Simulation summary

Compound & Space group & System & Functional & Remark & Result & expt. \\
\hline
La₂Ni₂ON₃ & Fmmm & - & GGA-PBEsol & - & B_0 171 GPa & - \\
RbNaCdO2 & C2/m & - & DFT-LDA & - & directional harmonic mean hole mass ⟨1/m_h*⟩⁻¹ 2.494 mₑ & - \\
LaEr₂Tl & P4/mmm & - & MACE-MPA-0 (machine-learned potential) & without LO-TO splitting & highest optical phonon frequency at Γ 101 1/cm & - \\
KTlS & P3m1 & - & SCAN+rVV10 & - & m_e* 0.29 mₑ & - \\
HfCu₂Si₂ & I4/mmm & - & SevenNet-0 (machine-learned potential) & without LO-TO splitting & highest optical phonon frequency at Γ 550 1/cm & - \\
Y₃RuNi₂ & P4/mmm & - & HSE & - & DOS within ~0.2 eV of E_F 0.469 states/eV per atom; Voigt–Reuss–Hill shear modulus 39.52 GPa; Hill Young's modulus E_H 104.2 GPa; elastic modulus C11 171.7 GPa; elastic modulus C12 44.59 GPa; elastic modulus C13 71.31 GPa & - \\
trichromium silicide (Cr₃Si) & Fm-3m & -1.6% uniaxial strain along [001] & r²SCAN & doubtful & V/N 12.0 Å³/atom & unstrained Cr3Si (Pm-3n): volume = 11.81 Å³/atom (diffraction) \\
CsRb₃Se₂ & P-4m2 & - & WC & without LO-TO splitting & highest optical phonon frequency at Γ 107 1/cm & - \\
In₂PAs & P3m1 & - & GGA-PBEsol & without LO-TO splitting & highest optical phonon frequency at Γ 320 1/cm & - \\
Ag₂Ga₅Al & I4/mmm & - & r²SCAN & - & D_calc 7.086 g/cc; mean nearest-neighbour distance 2.893 angstrom; cell parameter a 5.857 angstrom; cell length c 8.078 angstrom; ⟨d⟩ from the Ga site to its 12 NNs 2.905 angstrom & - \\
Cd₂Si₂PSbAs₂ & C2 & - & GGA-PBEsol & - & directional harmonic mean hole mass ⟨1/m_h*⟩⁻¹ 0.116 mₑ; Voigt–Reuss–Hill shear modulus 31.22 GPa; Hill Young's modulus E_H 80.87 GPa; highest zone-center phonon frequency of the computed cell 445.8 1/cm; mixing energy relative to Cd₂Si₂PAs₃ and Cd₂Si₂PSb₃ in the C2 structure 6.883 meV per atom; Voigt-Reuss-Hill Poisson ratio ν_VRH 0.295 & - \\
Zn₃NCl₂I & Pm & - & DFT-LDA & - & theoretical minimum direct band gap 1.265 eV & - \\
Co2FeCu7 & Pm & - & AM05 & doubtful: it includes the strain energy of another functional's geometry & mixing energy relative to CoCu₄ and CoFe₄ in the R-3m structure 11.11 meV per atom & - \\
YZrPb & P4/nmm & - & HSE & - & theoretical energy gap 0.00 eV & - \\
SrGeTe2 & R-3m & - & PET-MAD-S 1.6 (machine-learned potential) & - & formation enthalpy -0.97 eV/atom & - \\
MgScTiCSn & Pmmm & +2.25% uniaxial strain along [010] & GGA-PBEsol & - & V/N 16.7 Å³/atom & - \\